First-principles data

Experiment gives unstrained CuGaO2 (R-3m) a volume of 11.32 Å³/atom (diffraction). With DFT-LDA, we obtain for delafossite CuGaO2 (R-3m) (+0.8% uniaxial strain along [0001]) a V/N of 11 Å3/atom.
With HSE06 hybrid DFT, we obtain for NbPd2 (Fmmm) a calculated energy gap of 0.0 eV.
With r2SCAN meta-GGA, we obtain for ScSb2Se4Br (C2/m) (remark: doubtful) an electron effective mass m* of 0.34 m_0.
With r2SCAN meta-GGA, we obtain for BaSrCu4 (P6/mmm) an enthalpy of formation of 0.0 eV per atom.